Simulation summary

beta-titanium by LDA => volume 15.8 Å³ per atom [experiment: volume = 17.68 Å³/atom (298 K, diffraction)]
hexagonal W-Mo-Co compound WMoCo6 in No. 187, biaxially strained by -0.5% in the (0001) plane by PBEsol => volume 11.1 Å³ per atom
Si5P6O25 in R-3 by PET-OMat-S (machine-learned potential) => volume 12.4 Å³ per atom
CdAl2Se2Te2 in C2, -1.5% biaxial strain in the (001) plane by SevenNet-0 (machine-learned potential) => volume 29.2 Å³ per atom
tetragonal rubidium potassium chloride (RbKCl2) in No. 123, uniaxial strain ∥ [001]: -2.4% by PET-OMAD-S (machine-learned potential) => volume 27.3 Å³ per atom
tetragonal AuCu2AsTe4 in No. 111 by PBE => volume 28.8 Å³ per atom
rhombohedral zirconium hafnium oxide (Zr4HfO10) in No. 166 by SevenNet-l3i5 (machine-learned potential) => volume 11.3 Å³ per atom
VN in P63mc, +0.5% biaxial strain in the (0001) plane by PET-MAD-S 1.6 (machine-learned potential) => volume 10.7 Å³ per atom [experiment: unstrained VN (Fm-3m): volume = 8.79 Å³/atom (diffraction)]